DFT results

When PaAgLi2Se4 (P2/m) is calculated with r2SCAN shifted to the HSE06 gap, the n(589 nm) at 43° from c is 2.64, the refractive index along the b axis at 589 nm is 2.68 and the RI at 589 nm (vibration direction 26° from a) is 3.65.
We ran r2SCAN+U shifted to the HSE06 gap on VGa2NiO6 (C2/c) and found that its RI at 589 nm (vibration direction 17° from a) is 2.00, its refractive index along the b axis at 589 nm is 2.02 and its n(589 nm) at 26° from c is 2.28.
We ran r2SCAN+rVV10 shifted to the HSE06 gap on C8H7BF3K (Pca21) and found that its refractive index for 589 nm light polarised parallel to the a-axis is 1.62, its refractive index along the b axis at 589 nm is 1.91 and its refractive index n_c at 589 nm is 1.59.
We ran r2SCAN+U shifted to the HSE06 gap on MoInCa2O6 (C2/m) and found that its n (λ = 589 nm, E at 29° to b) is 2.20, its n(589 nm) at 34° from c is 2.22 and its RI at 589 nm (vibration direction 54° from a) is 2.36.
We ran r2SCAN shifted to the HSE06 gap + spin-orbit coupling on defect chalcopyrite cadmium indium telluride and found that its index of refraction at 589 nm for light polarized perpendicular to the c-axis is 3.41 and its refractive index n_c at 589 nm is 3.42.
We ran r2SCAN shifted to the HSE06 gap on AuYSrSe2S (Cmcm) and found that its refractive index for 589 nm light polarised parallel to the a-axis is 3.00, its refractive index along the b axis at 589 nm is 2.92 and its refractive index n_c at 589 nm is 2.92.
When WGd2O6 (P212121) is calculated with r2SCAN shifted to the HSE06 gap, the refractive index for 589 nm light polarised parallel to the a-axis is 2.18, the refractive index along the b axis at 589 nm is 2.14 and the refractive index n_c at 589 nm is 2.15.
We ran r2SCAN+rVV10 shifted to the HSE06 gap on ZrCu2K2Te4 (C222) and found that its refractive index for 589 nm light polarised parallel to the a-axis is 3.14, its refractive index along the b axis at 589 nm is 3.03 and its refractive index n_c at 589 nm is 3.12.
We ran r2SCAN shifted to the HSE06 gap on GaBaLiN2 (C2/m) and found that its RI at 589 nm (vibration direction 20° from a) is 2.56, its n(589 nm) at 11° from c is 2.74 and its refractive index along the b axis at 589 nm is 2.87.
When TiMnO4 (P21/c) is calculated with r2SCAN+U shifted to the HSE06 gap, the refractive index along the b axis at 589 nm is 2.76, the RI at 589 nm (vibration direction 28° from a) is 2.76 and the n(589 nm) at 52° from c is 2.93.
We ran r2SCAN+U shifted to the HSE06 gap on Ni2CaO4 (C2/m) and found that its n(589 nm) at 25° from c is 2.58, its refractive index along the b axis at 589 nm is 2.78 and its RI at 589 nm (vibration direction 13° from a) is 2.91.
We ran r2SCAN shifted to the HSE06 gap on IrCoTa2Ge2 (Pm) and found that its refractive index along the b axis at 589 nm is 4.87, its refractive index for 589 nm light polarised parallel to the a-axis is 4.88 and its refractive index at 589 nm normal to the ab plane is 4.93.
We ran r2SCAN+rVV10 shifted to the HSE06 gap on Cs2SBr4 (I4/mmm) and found that its index of refraction at 589 nm for light polarized perpendicular to the c-axis is 2.24 and its refractive index n_c at 589 nm is 1.64.
When ZnIn2S4 (P63mc) is calculated with r2SCAN+rVV10 shifted to the HSE06 gap, the index of refraction at 589 nm for light polarized perpendicular to the c-axis is 2.66 and the refractive index n_c at 589 nm is 3.03. In experiments on ZnIn2S4 (R3m), the refractive index is 2.5 (single crystal, at 480 nm, interference fringes at 10 micrometre wavelength).
When La2NI3 (C2/m) is calculated with r2SCAN+rVV10 shifted to the HSE06 gap, the refractive index along the b axis at 589 nm is 2.36, the RI at 589 nm (vibration direction 26° from a) is 2.37 and the n(589 nm) at 57° from c is 2.44.
We ran r2SCAN shifted to the HSE06 gap on CsAcS2O8 (P21/m) and found that its RI at 589 nm (vibration direction 8° from a) is 1.63, its refractive index along the b axis at 589 nm is 1.64 and its n(589 nm) nearly ⊥ ab is 1.64.
When NaTaB2O6 (R-3) is calculated with r2SCAN shifted to the HSE06 gap, the index of refraction at 589 nm for light polarized perpendicular to the c-axis is 1.87 and the refractive index n_c at 589 nm is 1.75.
When PdY2RaO5 (P4/mbm) is calculated with r2SCAN shifted to the HSE06 gap, the index of refraction at 589 nm for light polarized perpendicular to the c-axis is 2.17 and the refractive index n_c at 589 nm is 2.28.
We ran r2SCAN shifted to the HSE06 gap on Rb2FeTe3O12 (R-3m) and found that its index of refraction at 589 nm for light polarized perpendicular to the c-axis is 2.12 and its refractive index n_c at 589 nm is 2.46.
When V2Al2O7 (C2/c) is calculated with r2SCAN+U shifted to the HSE06 gap, the n(589 nm) at 38° from c is 1.95, the refractive index along the b axis at 589 nm is 2.03 and the RI at 589 nm (vibration direction 21° from a) is 2.86.
When C17H14BrFO2S (P-1) is calculated with r2SCAN+rVV10 shifted to the HSE06 gap, the RI at 589 nm (vibration direction 30° from a) is 1.75, the n(589 nm) at 32° from c is 1.90 and the n (λ = 589 nm, E at 10° to b) is 1.98.
We ran r2SCAN+rVV10 shifted to the HSE06 gap on Sc2AgKBr8 (P2/m) and found that its RI at 589 nm (vibration direction 37° from a) is 1.94, its refractive index along the b axis at 589 nm is 2.01 and its n(589 nm) at 40° from c is 2.12.
We ran r2SCAN+rVV10 shifted to the HSE06 gap on TcNa2Br6 (P21/c) and found that its refractive index for 589 nm light polarised parallel to the a-axis is 2.26, its refractive index along the b axis at 589 nm is 2.30 and its refractive index at 589 nm normal to the ab plane is 2.30.
When Mg2BiSbO6 (R3) is calculated with r2SCAN shifted to the HSE06 gap, the index of refraction at 589 nm for light polarized perpendicular to the c-axis is 2.14 and the refractive index n_c at 589 nm is 2.12.
We ran r2SCAN shifted to the HSE06 gap on zinc titanium nitride (ZnTiN2) (P3m1) and found that its index of refraction at 589 nm for light polarized perpendicular to the c-axis is 3.56 and its refractive index n_c at 589 nm is 3.08.
We ran r2SCAN shifted to the HSE06 gap on CuBa2F6 (I4/mmm) and found that its index of refraction at 589 nm for light polarized perpendicular to the c-axis is 1.60 and its refractive index n_c at 589 nm is 1.56.
When C20H22Mo2N2O8 (P-1) is calculated with r2SCAN+rVV10 shifted to the HSE06 gap, the n (λ = 589 nm, E at 37° to b) is 1.76, the RI at 589 nm (vibration direction 52° from a) is 1.92 and the n(589 nm) at 32° from c is 2.31.
We ran r2SCAN+rVV10 shifted to the HSE06 gap on HfSnS3 (Pnma) and found that its refractive index for 589 nm light polarised parallel to the a-axis is 3.24, its refractive index along the b axis at 589 nm is 3.29 and its refractive index n_c at 589 nm is 3.18.
When MgSrTl2Cl6 (R-3) is calculated with r2SCAN+rVV10 shifted to the HSE06 gap, the index of refraction at 589 nm for light polarized perpendicular to the c-axis is 1.89 and the refractive index n_c at 589 nm is 1.87.
We ran r2SCAN+rVV10 shifted to the HSE06 gap on (NH4)2SO4 (Pna21) and found that its refractive index for 589 nm light polarised parallel to the a-axis is 1.55, its refractive index along the b axis at 589 nm is 1.55 and its refractive index n_c at 589 nm is 1.56. Experiment gives (NH4)2SO4 (mascagnite, Pnma) a refractive index of 1.533. Experiment gives (NH4)2SO4 (phase not stated) a refractive index of 1.52 (single crystal, visible region).
When erbium tribromide (ErBr3) (C2/m) is calculated with r2SCAN+rVV10 shifted to the HSE06 gap, the refractive index at 589 nm normal to the ab plane is 1.89, the refractive index for 589 nm light polarised parallel to the a-axis is 1.92 and the refractive index along the b axis at 589 nm is 1.92.
When HgPbBaO2Br2 (Cm) is calculated with r2SCAN+rVV10 shifted to the HSE06 gap, the n(589 nm) nearly ⊥ ab is 2.14, the refractive index along the b axis at 589 nm is 2.17 and the RI at 589 nm (vibration direction 6° from a) is 2.21.